Computed values

Q: What does HSE06 give for ordered Ge0.875Si0.125 (space group Pmm2) (-1.5% biaxial strain in the (100) plane) (remark: doubtful: the step to a band edge, which was taken from another method's bands, may not hold here)?
A: The calculated smallest valence-to-conduction band gap at the same k-point is 0.948 eV.

Q: What does PBEsol0 give for K5CuSb2 (space group R-3m) (-1.2% biaxial strain in the (0001) plane)?
A: The calculated smallest valence-to-conduction band gap at the same k-point is 2.390 eV.

Q: What does LDA give for AlB3N4 (space group Pmm2) (at 2 GPa)?
A: The calculated smallest valence-to-conduction band gap at the same k-point is 2.603 eV.

Task: estimate the HSE06 result for In5P2As3 (space group C2).
Answer: calculated smallest valence-to-conduction band gap at the same k-point 0.766 eV
In the lab, In5P2As3 (alloy, F-43m) shows a band gap of 0.79 eV (film, 77 K, photoluminescence).

Q: What does HSE06@PBE give for Ga5AlP6 (space group P3m1) (+1% biaxial strain in the (0001) plane)?
A: The calculated smallest valence-to-conduction band gap at the same k-point is 1.958 eV.

Q: What does GW (G0W0 from PBE) give for GaAl3N4 (space group Pm) (+2% biaxial strain in the (010) plane)?
A: The calculated smallest valence-to-conduction band gap at the same k-point is 4.758 eV.
When Al0.75Ga0.25N (alloy, wurtzite, P63mc) is measured, the band gap is 5.25 eV (film, 300 K, deep-UV photoluminescence).

Task: estimate the HSE06@PBE result for ordered Cd0.5Hg0.5Cl0.75I1.25 (space group Pmm2).
Answer: calculated smallest valence-to-conduction band gap at the same k-point 2.109 eV

Q: What does r2SCAN+D3(BJ) give for ordered GaTe0.25Se0.25S0.5 (space group P3m1)?
A: The calculated smallest valence-to-conduction band gap at the same k-point is 0.790 eV.

Task: estimate the PBEsol+D3(BJ) result for In3Ga2AlP6 (space group Cm) (on the lattice of In3Ga2AlAs6).
Answer: calculated smallest valence-to-conduction band gap at the same k-point 0.228 eV

Q: What does optB86b-vdW give for SiC2 (space group P-3m1) (+1% biaxial strain in the (0001) plane)?
A: The calculated smallest valence-to-conduction band gap at the same k-point is 2.192 eV.

Task: estimate the LAK result for InAl2P3 (space group P3m1).
Answer: calculated smallest valence-to-conduction band gap at the same k-point 2.775 eV

Q: What does PBE0@PBE give for zinc-blende indium phosphide (space group F-43m) (+2% biaxial strain in the (001) plane, other dimensions held)?
A: The calculated smallest valence-to-conduction band gap at the same k-point is 1.694 eV.
Experimentally, unstrained InP (zincblende, F-43m) has a band gap of 1.34 eV (300 K, direct).

Task: estimate the LDA result for MgBe2P2 (space group P-3m1).
Answer: calculated smallest valence-to-conduction band gap at the same k-point 2.724 eV

Q: What does LDA give for HfWO5 (space group Pmma) (remark: doubtful: the gap is so narrow that the bands may be crossed or inverted)?
A: The calculated smallest valence-to-conduction band gap at the same k-point is 0.131 eV.

Q: What does LAK give for Hf2ZrSiO8 (space group C222)?
A: The calculated smallest valence-to-conduction band gap at the same k-point is 4.679 eV.

Task: estimate the PBE0@PBE result for Ga2AlP3 (space group P3m1).
Answer: calculated smallest valence-to-conduction band gap at the same k-point 3.502 eV

Task: estimate the PBE result for GeSi5 (space group I-4m2) (-1.5% biaxial strain in the (110) plane, other dimensions held).
Answer: calculated smallest valence-to-conduction band gap at the same k-point 0.491 eV

Q: What does r2SCAN0 give for zinc-blende GaAs (space group F-43m) (+1.6% uniaxial strain along [110], other dimensions held)?
A: The calculated smallest valence-to-conduction band gap at the same k-point is 1.720 eV.
Measurements on unstrained GaAs (zincblende, F-43m) find a band gap of 1.4 eV.

Q: What does HSE06 give for ordered Ga0.5Al0.5Bi (space group P-4m2) (-2% uniaxial strain along [001]) (remark: doubtful: the k-points may have missed a band edge, or a crossing of bands)?
A: The calculated smallest valence-to-conduction band gap at the same k-point is 0.223 eV.

Q: What does LAK give for A-type scandium oxide?
A: The calculated smallest valence-to-conduction band gap at the same k-point is 4.526 eV.
In the lab, Sc2O3 (Ia-3) shows a band gap of 5.9 eV (single crystal).

Task: estimate the HSE06@PBE result for berlinite aluminum phosphate (space group P3121) (+1% biaxial strain in the (0001) plane).
Answer: calculated smallest valence-to-conduction band gap at the same k-point 7.423 eV

Task: estimate the PBE result for a sheet of PbI2.
Answer: calculated smallest valence-to-conduction band gap at the same k-point 2.841 eV

Task: estimate the PBE0@PBE result for ordered W0.25Mo0.75Te2 (space group Pmm2).
Answer: calculated smallest valence-to-conduction band gap at the same k-point 1.976 eV

Task: estimate the HSE06@PBE result for vacancy-ordered double perovskite cesium hexachloroplumbate(IV).
Answer: calculated smallest valence-to-conduction band gap at the same k-point 2.552 eV